Simulation summary

When Mn substituting for Co (site 1 of 5) in Fe3Co5Pt8 [Amm2] (10% Mn) is calculated with DFT (PBEsol), the electronic DOS in a window of about ±0.4 eV centered on the Fermi energy is 1.036 states/eV per atom, the spin polarization near E_F is -42.99 %, the net spin magnetization integrated over the cell is 43.47 μB and the largest atomic spin magnetic moment is 3.292 μB.
We ran PET-OMat-S (machine-learned potential) on a neutral Se vacancy (site 3 of 3) in Mg6S2Se3Te [P3m1] (48-atom cell, from the pure elements) and found that its formation energy is 4.11 eV.
We ran DFT (PBE) on the rhombohedral BAlP2(11-20) surface [R3m, #160] (7.0 Å thin film) (remark: doubtful: it includes the strain energy of another functional's geometry) and found that its E_surf is 0.69 J/m^2.
When V6FeNi [Pm-3] is calculated with LAK, the electronic DOS in a window of about ±0.4 eV centered on the Fermi energy is 0.820 states/eV per atom.
We ran DFT (PBE) on the (1 1 0) surface plane of muriate of potash (KCl) (20.3 Å thin film) and found that its ionization potential (IP) is 5.80 eV. Experimentally, KCl (Fm-3m) has an ionisation energy of 8.6 eV (slow-electron absorption).
When the wurtzite cadmium(II) selenide(10-10) surface [P63mc, #186] (7.5 Å thin film) is calculated with DFT (PBEsol), the E_surf is 0.29 J/m^2.
We ran DFT (PBEsol) on the monoclinic ordered Hf0.5Zr0.5O2(0 0 1) surface [P21, #4] (10.5 Å thin film) and found that its E_surf is 2.62 J/m^2.
When the trigonal ordered Sc0.5Ga0.5N(11-20) surface [P3m1, #156] (10.1 Å thin film) is calculated with optB86b-vdW (remark: doubtful: it includes the strain energy of another functional's geometry), the E_surf is 1.55 J/m^2.
We ran r2SCAN meta-GGA on Zn_Al (site 4 of 4) in monoclinic ordered AlP0.75As0.25 [Pm, #6] (12.5% Zn doping) and found that its unit-cell parameter a is 6.413 Å, its cell length b is 3.868 Å, its unit-cell edge length c is 6.769 Å, its mean dopant-site bond length (CN = 4) is 2.389 Å and its volume change per atom is -0.323 %.
When cubic BaCd [Pm-3m, #221] is calculated with DFT-LDA, the electronic DOS in a window of about ±0.4 eV centered on the Fermi energy is 0.761 states/eV per atom.
We ran r2SCAN meta-GGA on cubic Pd3Ga7 [Im-3m, #229] and found that its unit-cell parameter a is 8.780 Å. Measurements on it find a = 8.772 Å.
We ran DFT (PBE) on In_Si in rhombohedral Mg2GeSiO6 [R3, #146] (on 1 of 4 sublattice sites) and found that its unit-cell parameter a is 4.982 Å, its unit-cell edge length c is 13.94 Å, its mean dopant-site bond length (CN = 6) is 2.132 Å and its volume change per atom is 4.410 %.
When Sn substituting for Ti in HfTiN2 [P-6m2] (1 in 9) is calculated with DFT (PBEsol), the electronic DOS in a window of about ±0.4 eV centered on the Fermi energy is 0.320 states/eV per atom.
We ran DFT-LDA on Ge_Al (site 1 of 2) in triclinic In4Al2As5Sb [P1, #1] (on 1 of 4 sublattice sites) (remark: doubtful: it includes the strain energy of another functional's geometry) and found that its energy of substitution is 1.43 eV.
When trigonal Cs4IrCuC4 [P-3m1, #164] is calculated with DFT (PBEsol), the hole conductivity effective mass (directional harmonic mean) is 0.603 m₀.
When the (100) surface of KLaHf2O6 [I-42m] (11.4 Å film) is calculated with HSE06 hybrid DFT, the ionization potential (IP) is 6.86 eV.
When the rock-salt tantalum monocarbide(1 1 0) surface (7.9 Å thin film) is calculated with vdW-DF-C09, the work function is 3.94 eV. Measurements on TaC (Fm-3m) find a work function of 3.7 eV (in vacuum, approximate).
We ran DFT-LDA on monoclinic BiSb3STe2Se3 [Cm, #8] (remark: doubtful: it includes the strain energy of another functional's geometry) and found that its mixing enthalpy with respect to Cm BiSb3STe5 and Cm BiSb3SSe5 is 19.59 meV per atom.
We ran optB86b-vdW on a (001) film of Zr2Ag (about 12 Å thick) and found that its electronic DOS in a window of about ±0.2 eV centered on the Fermi energy is 1.357 states/eV per atom.
When the hexagonal NiFe(11-20) surface [P-6m2, #187] (6.2 Å thin film) is calculated with DFT (PBEsol), the work function is 4.37 eV.
When Sb_Si in tetragonal YNi2Si2 [I4/mmm, #139] (on 1 of 10 sublattice sites) is calculated with DFT (PBEsol), the electronic DOS in a window of about ±0.4 eV centered on the Fermi energy is 0.552 states/eV per atom.
We ran r2SCAN meta-GGA on cubic perovskite RbVF3 and found that its largest atomic spin magnetic moment is 2.674 μB.
When the rhombohedral GaAl3As3Bi(11-20) surface [R3m, #160] (8.3 Å thin film) is calculated with HSE06 hybrid DFT, the computed min. direct gap is 1.730 eV.
When V_Ta (q = 0) (site 2 of 2) in hexagonal Ta3SnS6 [P63/mcm, #193] (supercell size: 40 atoms) is calculated with DFT (PBEsol), the electronic DOS in a window of about ±0.4 eV centered on the Fermi energy is 0.349 states/eV per atom.
We ran CHGNet 0.3.0 (machine-learned potential) on Ta2AsP [Imm2] and found that its V/N is 16.8 Å³/atom.
We ran DFT-LDA on Cl_S (site 1 of 3) in rhombohedral ordered CdS0.6Se0.4 [R3m, #160] (16.7% Cl doping) (remark: doubtful) and found that its net spin magnetization integrated over the cell is 0.098 μB and its largest atomic spin magnetic moment is 0.042 μB.
When the (1 0 0) surface plane of orthorhombic zirconium orthogermanate (ZrGeO4) [Cmmm, #65] (6.5 Å thin film) is calculated with HSE06@PBE, the computed band gap E_g is 3.40 eV.
We ran BLYP on the L12 Ni3Fe(1 1 1) surface (4.1 Å thin film) (remark: doubtful: it includes the strain energy of another functional's geometry) and found that its E_surf is 1.71 J/m^2.
When Br_Se in cubic PdSbSe [P213, #198] (on 1 of 8 sublattice sites) is calculated with DFT (PBEsol), the energy of substitution is 0.30 eV.
When Pb_Ga in rhombohedral Fe3GaO6 [R3, #146] (on 1 of 4 sublattice sites) is calculated with DFT (PBE), the computed widest gap in the density of states around E_F is 0.355 eV and the computed energy separation between the highest filled and lowest empty states is 0.355 eV.
When a (110) thin film of nickel monoaluminide (NiAl) (roughly 8 angstroms thick) is calculated with DFT (PBEsol), the work function is 4.80 eV.
When the B3 magnesia(1 1 0) surface (9.6 Å thin film) is calculated with DFT (PBE), the computed min. direct gap is 3.250 eV. Experiment gives bulk MgO (Fm-3m) a band gap of 7.8 eV.